{"formula": "MnS2", "sg": "R-3m", "xc": "PBEsol+DMFT", "calculated band gap [eV]": 0.00, "measured": "MnS2 (Pa-3): band gap = 2.0 eV (approximate value quoted from Zhou et al.)"}
{"formula": "ScHf2B6", "sg": "P-31m, no. 162", "case": "neutral Sc on the Hf site (ScHf), simulation box of 27 atoms", "xc": "rMS-RPBEl", "remark": "doubtful", "density of states within about 0.4 eV of the Fermi level [states/eV per atom]": 0.200}
{"formula": "Y4InSnC2(11-20) surface", "sg": "P-6m2, no. 187", "case": "5.4 Å slab", "xc": "HSE06", "density of states within about 0.2 eV of the Fermi level [states/eV per atom]": 0.156}
{"formula": "NaInP", "sg": "P-1, no. 2", "xc": "SevenNet-l3i5 (machine-learned potential)", "volume [Å³ per atom]": 26.0}
{"formula": "Fe2Al3Si", "sg": "Fd-3m, no. 227", "case": "Co dopant on a Si site (CoSi), sublattice concentration 1/4", "xc": "AM05", "density of states within about 0.4 eV of the Fermi level [states/eV per atom]": 0.786, "spin polarisation near the Fermi level [%]": -17.54, "net spin moment of the cell [μB]": 3.378, "largest spin moment on one atom [μB]": 1.193}
{"formula": "Ta3WMo2", "sg": "Cmmm", "case": "(100) surface, 9.2 Å film", "xc": "r2SCAN+SOC", "work function [eV]": 4.79}
{"formula": "Ru2NiCuAl4(100) surface", "sg": "I4mm, no. 107", "case": "4.0 Å slab", "xc": "HSE12s", "work function [eV]": 4.73}
{"formula": "CaIn3Bi2", "sg": "C2/c", "xc": "MS-B86bl", "calculated band gap [eV]": 0.00}
{"formula": "AuGa5Te8", "sg": "P-42m, no. 111", "case": "neutral Ga on the Te site (GaTe) (next to 1 Au and 2 Ga), simulation box of 28 atoms", "xc": "HSE06", "calculated widest gap near the Fermi level [eV]": 0.697, "calculated gap between filled and empty levels [eV]": 0.000}
{"formula": "MnIr2Al4(0001) surface", "sg": "R-3m, no. 166", "case": "13.4 Å slab", "xc": "PBEsol+SOC", "remark": "doubtful: it includes the strain energy of another functional's geometry", "surface energy [J/m²]": 1.78}
{"formula": "Ag2In2SeTe3", "sg": "C2, no. 5", "case": "Bi dopant on a Te site (BiTe) (site 1 of 2), sublattice concentration 1/12", "xc": "BEEF-vdW", "net spin moment of the cell [μB]": 1, "largest spin moment on one atom [μB]": 0.253}
{"formula": "Ru2B3", "sg": "P63/mmc, no. 194", "xc": "optB88-vdW", "density of states within about 0.4 eV of the Fermi level [states/eV per atom]": 0.219}
{"formula": "Fe (iron)", "sg": "P6/mmm, no. 191", "case": "(11-20) facet, 3.8 Å slab", "xc": "MEAM (force field)", "surface energy [J/m²]": 2.05, "measured": "Fe (phase not stated): mean surface energy = 2.08 J/m² (at the melting point)"}
{"formula": "Sr5Si2As", "sg": "I4/mcm, no. 140", "case": "neutral missing Si atom (VSi), 32-site supercell, all Δμ = 0 relative to the elemental phases", "xc": "MS-PBEl", "remark": "doubtful: it includes the strain energy of another functional's geometry", "defect formation energy [eV]": 2.03}
{"formula": "Ir4Ru5", "sg": "I4/mmm, no. 139", "xc": "PET-OMat-S (machine-learned potential)", "energy of formation [eV per atom]": -0.01}
{"formula": "CoPtSe4", "case": "Al dopant on a Co site (AlCo) in a sheet, sublattice concentration 1/6", "xc": "HSEsol", "density of states within about 0.4 eV of the Fermi level [states/eV per atom]": 0.308}
{"formula": "Sc6Ag5Cu", "sg": "Immm", "xc": "HSE12s", "density of states within about 0.4 eV of the Fermi level [states/eV per atom]": 0.584}
{"formula": "In4Ga3AlSb8", "sg": "Cm", "case": "Sn substituting for Ga (site 2 of 3), 1 in 6", "xc": "MACE-MPA-0 (machine-learned potential)", "substitution energy [eV]": 0.52}
{"formula": "Bi8TeSe3S2", "sg": "Pm, no. 6", "xc": "r2SCAN+D3(BJ)", "density [g/cm³]": 8.127, "mean distance to the nearest neighbour [Å]": 2.932, "lattice constant a [Å]": 7.362, "lattice constant b [Å]": 4.257, "lattice constant c [Å]": 13.92, "β of the conventional cell [°]": 100.3}
{"formula": "Sb2TeSeBr2", "sg": "Pm, no. 6", "xc": "rVV10", "shear modulus (Hill average) [GPa]": 13.75, "Young's modulus (Hill average) [GPa]": 35.19, "energy of mixing from SbTeBr and SbSeBr in the P3m1 structure [meV/atom]": 4.054, "Poisson's ratio (Hill average)": 0.280}
{"formula": "Sc2Pd2Sn(0001) surface", "sg": "R-3m, no. 166", "case": "14.7 Å slab", "xc": "r2SCAN+SOC", "work function [eV]": 3.02}
{"formula": "LuScTa2O8", "sg": "P2, no. 3", "case": "Mo dopant on a Ta site (MoTa) (site 2 of 2), sublattice concentration 1/4", "xc": "LDA", "net spin moment of the cell [μB]": 1, "largest spin moment on one atom [μB]": 0.746}
{"formula": "La2NiN2", "sg": "I4/mmm", "case": "neutral Ni vacancy, 25-atom cell", "xc": "r2SCAN", "mean outward shift of the defect site's first shell of neighbours [Å]": 0.188, "largest shift of a host atom [Å]": 0.188}
{"formula": "In2GaP2Sb", "sg": "Imm2, no. 44", "xc": "r2SCAN+D3(BJ)", "hole mass (harmonic mean over directions) [m_e]": 0.131}
{"formula": "Zr5Ir3", "sg": "P63/mcm, no. 193", "case": "Ni dopant on an Ir site (NiIr), sublattice concentration 1/12", "xc": "r2SCAN", "lattice constant a [Å]": 8.040, "lattice constant c [Å]": 5.501, "mean distance from the doped site to its 11 nearest neighbours [Å]": 2.916, "change in volume per atom [%]": -0.392}
{"formula": "Pt2ZnSi2", "sg": "C2/m", "case": "(110) surface, 16.5 Å film", "xc": "r2SCAN", "remark": "doubtful: it includes the strain energy of another functional's geometry", "surface energy [J/m²]": 1.32}
{"formula": "LaPdIn4", "sg": "P21/m, no. 11", "case": "Ga dopant on an In site (GaIn) (6-fold site), sublattice concentration 1/16", "xc": "r2SCAN", "lattice constant a [Å]": 4.571, "lattice constant b [Å]": 7.367, "lattice constant c [Å]": 8.818, "mean distance from the doped site to its 6 nearest neighbours [Å]": 3.112, "change in volume per atom [%]": -0.841}
{"formula": "Sr2Ca4La(11-20) surface", "sg": "P3m1, no. 156", "case": "9.7 Å slab", "xc": "r2SCAN", "mean distance to the nearest neighbour [Å]": 3.840, "distance between the film's outermost nuclei [Å]": 8.791, "shortest distance between two atoms [Å]": 3.298}
{"formula": "W2Mo", "sg": "Cmcm", "case": "(001) surface, 8.9 Å film", "xc": "r2SCAN", "remark": "doubtful", "density of states within about 0.2 eV of the Fermi level [states/eV per atom]": 0.770}
{"formula": "BaV3O8", "sg": "P21/m, no. 11", "case": "N dopant on an O site (N_O) (site 3 of 6), sublattice concentration 1/32", "xc": "r2SCAN", "lattice constant a [Å]": 7.393, "lattice constant b [Å]": 5.506, "lattice constant c [Å]": 8.292, "mean distance from the doped site to its 2 nearest neighbours [Å]": 1.764, "change in volume per atom [%]": -0.087}
{"formula": "Sc4TiAs5", "case": "(100) slab, approximately 8 Å thick, {310} in cubic notation, with hafnium replacing the outermost scandium", "xc": "HSE06", "work function [eV]": 3.91}
{"formula": "tetradymite-type Bi2Te2Se", "case": "As dopant on a Bi site (AsBi), sublattice concentration 1/14", "xc": "HSE06+D3(BJ)", "substitution energy [eV]": 0.86}